Calculated properties

When MgZn$_3$S$_4$ [P$\bar{4}$m2] (on the lattice of MgCd3S4) is calculated with HSE06 hybrid DFT, the calculated energy gap is 2.7 eV. In the lab, Zn0.75Mg0.25S (alloy, P63mc) shows a band gap of 3.95 eV (film, 300 K, optical transmission).
We ran HSE06 hybrid DFT on Ga$_5$AlP$_4$As$_2$ [P3m1] (+1% uniaxial strain along [11-20]) and found that its calculated energy gap is 1.1 eV.